Simulation summary

rhombohedral La4Hf3O12 (R-3)
functional: MACE-MPA-0 (machine-learned potential)
shear modulus (Hill average): 72.62 GPa
Young's modulus (Hill average): 186.9 GPa
elastic constant C11: 289.9 GPa
elastic constant C12: 133.3 GPa
elastic constant C13: 92.24 GPa
elastic constant C33: 168.8 GPa

monoclinic Ge6Si3C (Cm)
functional: DFT (PBE)
remark: doubtful: it includes the strain energy of another functional's geometry
energy of formation: 0.2 eV per atom

rhombohedral ordered Sn0.125Ge0.125Si0.75 (R3m), neutral Sn monovacancy, 32-atom supercell, elemental reference states
functional: AM05
remark: doubtful: it includes the strain energy of another functional's geometry
defect formation energy: 3.1 eV

triclinic ordered InGa0.5Al1.5PN2 (P1)
functional: DFT (PBE)
volume: 15 Å³ per atom

rhombohedral GeSb2Se2Te2 (R3m), sheet, layer count 1
functional: MACE-MPA-0 (machine-learned potential)
remark: doubtful: it includes the strain energy of another functional's geometry
energy of formation: -0.2 eV per atom

trigonal NiCo2Si6(11-20) (P-3m1), film thickness 5.6 Å
functional: BLYP
density of states within about 0.2 eV of the Fermi level: 0.528 states/eV per atom

SiGe3N4O2 (P1)
functional: DFT (PBE)
volume: 14 Å³ per atom

monoclinic Nb2WVO8 (P2/m), F dopant on an O site (next to 2 Nb and 1 W), 1 out of 16
functional: DFT-LDA
substitution energy: 0.5 eV

tetragonal TaV2 (I41/amd), at a (001) biaxial strain of -1.5%
functional: DFT (PBE)
remark: doubtful: the average over energy may be far from the value at the Fermi level itself, and can even change the other way
density of states within about 0.4 eV of the Fermi level: 0.977 states/eV per atom

orthorhombic PbSe (Cmcm), sheet, 3-layer-thick film
functional: rev-vdW-DF2
electron affinity: 3.7 eV
measured: PbSe (Fm-3m): electron affinity = 4.2 eV

Zr, (111) film, with a thickness of about 10 Å
functional: DFT (PBEsol)
work function: 4.4 eV

hexagonal close-packed Tc
functional: DFT (PBE)
lattice constant a: 2.750 Å
lattice constant c: 4.400 Å
density: 11.29 g/cm³
mean distance to the nearest neighbour: 2.713 Å
shortest distance between two atoms: 2.713 Å
measured: a = 2.738, c = 4.394 Å (hcp, A3, 293 K), density = 11.5 g/cm³ (hex)

Li8Se3S (Pm-3m)
functional: WC
mean electron mass: 0.37 electron masses

rhombohedral ordered In0.8Al0.2As (R3m)
functional: PBEsol+D3(BJ)
remark: doubtful: it includes the strain energy of another functional's geometry
energy of formation: -0.2 eV per atom

orthorhombic ordered MnP0.5As0.5(010) (Pmc21), film thickness 17.7 Å
functional: AM05
computed band gap: 0.0 eV

monoclinic InGaAlP3 (Cm)
functional: SevenNet-0+D3(BJ) (machine-learned potential)
volume: 22 Å³ per atom

orthorhombic ordered Cd0.25Zn0.75S0.5Te0.5 (Cmm2)
functional: DFT (PBE)
volume: 26 Å³ per atom

Ti2TaNi2PdGe3 (Amm2)
functional: DFT (r2SCAN)
remark: doubtful: it includes the strain energy of another functional's geometry
energy of formation: -0.6 eV per atom

orthorhombic ordered W0.5Mo0.5GeSi(010) (Amm2), film thickness 4.6 Å
functional: r2SCAN+SOC
work function: 4.5 eV

rhombohedral ordered AlAs0.25Sb0.75(11-20) (R3m), film thickness 8.5 Å
functional: DFT (r2SCAN)
electron affinity: 4.1 eV

orthorhombic WTe2 (Pmn21)
functional: PBE+D3(BJ)
lattice constant a: 3.483 Å
lattice constant b: 6.264 Å
lattice constant c: 13.48 Å
density: 9.914 g/cm³
mean distance to the nearest neighbour: 2.740 Å
mean spacing of the layers: 6.741 Å
measured: a = 3.496, b = 6.282, c = 14.073 Å (orthorhombic Td, earlier experimental lattice parameter, on the paper's own axes), density = 9.43 g/cm³

MgO (Fm-3m), (110) surface, 4.5 Å film
functional: HSE06@PBE
electron affinity: 2.8 eV
measured: MgO (Fm-3m): electron affinity = 1 eV

tetragonal BaLi2GeS4(100) (I-42m), film thickness 16.7 Å
functional: vdW-DF-cx
remark: doubtful: it includes the strain energy of another functional's geometry
surface energy: 0.6 J/m²

La2GaAlO6 (I4/m), (100) surface, 10.8 Å film
functional: DFT-LDA
electron affinity: 3.3 eV

orthorhombic ordered CdS0.5Se0.5(100) (Pmn21), film thickness 4.2 Å
functional: HSE06@PBE
electron affinity: 3.4 eV

3C-GaP(110), film thickness 15.6 Å
functional: HSE06@PBE
electron affinity: 3.9 eV
measured: electron affinity = 3.45 eV (single crystal, (110) face, cleaved surface, approximate preliminary value, photoemission)

trigonal ScAgP2S6 (P-31c)
functional: DFT-LDA
mean electron mass: 1.88 electron masses

orthorhombic Ti2VMoN2(100) (Imm2), film thickness 4.0 Å
functional: DFT (r2SCAN)
density of states within about 0.2 eV of the Fermi level: 0.764 states/eV per atom

tetragonal ordered Sn0.5Ge0.5O2 (P-421m), Ag dopant on a Sn site, 1 out of 4
functional: WC
remark: doubtful
net spin moment of the cell: 0.500 μB
largest spin moment on one atom: 0.169 μB

monoclinic Ti4Nb2C3N3 (Pm)
functional: DFT (PBE)
density of states within about 0.4 eV of the Fermi level: 0.347 states/eV per atom

L12 MnNi3 (Pm-3m), (111) surface, 8.2 Å film
functional: DFT (PBE)
density of states within about 0.2 eV of the Fermi level: 1.062 states/eV per atom
spin polarisation near the Fermi level: -28.59 %
largest spin moment on one atom: 3.646 μB

tetragonal LaNi2SiGe (I4mm)
functional: DFT (PBEsol)
lattice constant a: 4.111 Å
lattice constant c: 9.685 Å
density: 7.244 g/cm³
mean distance to the nearest neighbour: 2.489 Å
shortest distance between two atoms: 2.309 Å